DFT results

rhombohedral Sc₂CBr (#166) | r²SCAN | ρ_calc 4.41 g/cm3 | decomposition energy ΔEd (compound minus competing phases) 14 meV atom⁻¹ | cohesive energy (E_coh) 5.42 eV per atom | DOS(EF) 0.54 per eV per atom
BaFeON (P21) | r²SCAN | heat of formation -1.38 eV per atom
rhombohedral CrMoO₃ (#148) | HSE | volume per atom 10.4 Å^3/atom
cubic perovskite RbMnCl₃ | r2SCAN+U | magnetic moment 0.00 μ_B/atom
tetragonal BaMgGeO₄ (#82) | evGW0 from PBE | minimum direct band gap (evGW0) 6.86 eV
cubic V₂SiO₄ (#227), double counting: following, kelvin: 600 | PBEsol+DMFT at 600 K | magnetic-ion contribution to the states at the poorer edge of the DMFT gap (0 if there is no gap or a wide band sets it) 87 %
scheelite-type SrWO₄ | r²SCAN | heat of formation -2.89 eV per atom; vs measured: formation enthalpy = -2.832 eV/atom (298 K, Barin's thermochemical tables)
tetragonal AlOF (#123) | r²SCAN | ρ_calc 3.91 g/cm3 | cohesive energy (E_coh) 5.84 eV per atom
tetragonal ScMnAsO (#129) | r2SCAN+rVV10 | largest site-resolved magnetic moment 3.81 μ_B | magnetization 0.00 T | unsigned degree of spin polarisation at EF 0.0 % | energy gain of the FM state over the most stable alternative spin configuration -475.4 meV per magnetic atom
orthorhombic RbFeF₃ (#65) | r2SCAN+U | heat of formation -2.78 eV per atom
orthorhombic K₂MnTe₂ (#72) | r²SCAN | largest site-resolved magnetic moment 4.30 μ_B | magnetization 0.00 T | energy gain of the FM state over the most stable alternative spin configuration -123 meV per magnetic atom
rhombohedral Co₇Si₃ (#166) | r²SCAN | ρ_calc 7.79 g/cm3 | decomposition energy ΔEd (compound minus competing phases) 14 meV atom⁻¹ | cohesive energy (E_coh) 4.98 eV per atom | DOS(EF) 0.62 per eV per atom
tetragonal Fe₂Sc₃F₁₅ (#123) | r2SCAN+U | calculated direct gap Eg^dir 4.21 eV
tetragonal Mg₂NiCo₂Se₅ (#115) | r²SCAN | misfit strain for the best symmetry-preserving match to Fe(001) 0.2 % | minimum matching area on Fe(001) within 2% lattice mismatch 16 Å² | strain ε at the optimal simple lattice match with Fe(001) 0.2 %
trigonal La₂Mn₂Co₁₃Br₂ (#150) | r²SCAN | misfit strain ε on the hexagonal BN(0001) substrate (optimal simple match with symmetry preserved) 0.3 %
tetragonal Ba₂InO₃Br (#129) | r²SCAN | ρ_calc 6.06 g/cm3 | decomposition energy ΔEd (compound minus competing phases) -23 meV atom⁻¹ | cohesive energy (E_coh) 4.82 eV per atom